Computed values

| compound | space group | system | theory | remark | result | observed |
|---|---|---|---|---|---|---|
| RuPt | No. 123 | - | PET-OMAD-S (machine-learned potential) | - | lowest zone-center optical phonon frequency (negative if imaginary) 163.5 1/cm | - |
| Mn$_2$PdSSe$_2$ | No. 156 | - | DFT (LDA) | - | DOS within ~0.2 eV of E$_F$ 0.508 states/eV per atom; spin polarization P close to the Fermi level 12.13 %; largest atomic spin magnetic moment 3.732 Bohr magnetons | - |
| ReSSe | No. 160 | - | DFT (LDA) | - | DOS within ~0.2 eV of E$_F$ 0.704 states/eV per atom; average band velocity magnitude at E$_F$ 3.471 10⁵ m/s | - |
| Pb$_2$SnHfO$_6$ | No. 123 | - | DFT-PBE | - | volume 14.2 A^3/atom | - |
| rock-salt GeS | Fm-3m | - | DFT-PBEsol | - | K$_0$ 72 GPa | GeS (alpha-SnS type, Pnma): bulk modulus 40.7 GPa |
| Tl$_4$Ga$_4$Se$_6$TeS | No. 38 | - | DFT-r2SCAN | doubtful: it includes the strain energy of another functional's geometry | formation energy -0.65 eV/atom | - |
| PtCu$_4$ | No. 166 | - | DFT-PBEsol | - | DOS within ~0.2 eV of E$_F$ 0.338 states/eV per atom | - |
| AgCrO$_2$ | No. 12 | - | DFT-PBEsol | - | largest atomic spin magnetic moment 2.640 Bohr magnetons | - |
| alpha-GeTe | - | at 3 GPa | SevenNet-l3i5 (machine-learned potential) | without LO-TO splitting | highest optical phonon frequency at Γ 87 1/cm | GeTe (rhombohedral, R3m) at ambient pressure: highest zone-centre phonon 140 cm⁻¹ (A1 mode, Raman) |
| Pt4SiGe3 | Pm | at 6 GPa | SCAN | - | DOS within ~0.2 eV of E$_F$ 0.217 states/eV per atom | - |
| VFeCoGe | No. 216 | -2.25% uniaxial strain along [111] | DFT (LDA) | - | magnetization M 0.48 μB per atom | unstrained VFeCoGe (alloy, Im-3m): saturation moment per atom 0.4481 μB (100 K, magnetization isotherm to 3 T) |
| Ta$_2$S$_5$ | No. 139 | - | PET-OMAD-S (machine-learned potential) | - | formation energy -0.49 eV/atom | - |
| Ta3Te4 | C2/m | - | DFT-PBEsol | - | calculated energy gap 0.00 eV | - |
| LiMgIn2 | F-43m | at 6 GPa | PBE+D3+SOC | - | DOS within ~0.2 eV of E$_F$ 0.456 states/eV per atom; average band velocity magnitude at E$_F$ 8.970 10⁵ m/s | - |
| β-Ti | - | - | SevenNet-l3i5 (machine-learned potential) | doubtful: the cell is unstable against strain in DFT | isotropic shear modulus μ (Hill approximation) 7.95 GPa; VRH-averaged elastic modulus E 23.25 GPa; VRH Poisson's ratio 0.462; polycrystalline longitudinal sound velocity 4.929 km/s; transverse acoustic velocity v$_T$ in polycrystalline form 1.311 km/s; elastic Debye temperature θ$_D$ 172.6 K | shear modulus 15.3 GPa (β (bcc), 1273 K, average computed from measured single-crystal constants); Ti (P63/mmc): Young's modulus 110 GPa (approximate), longitudinal speed of sound 6100 m/s (298 K), transverse speed of sound 3.12 km/s (commercially pure); Ti (hcp, P63/mmc): Poisson's ratio 0.34, Debye temperature 420 K (determined near 4 K) |
| IrCu | No. 166 | - | revTPSS | doubtful: it includes the strain energy of another functional's geometry | formation energy 0.12 eV/atom | - |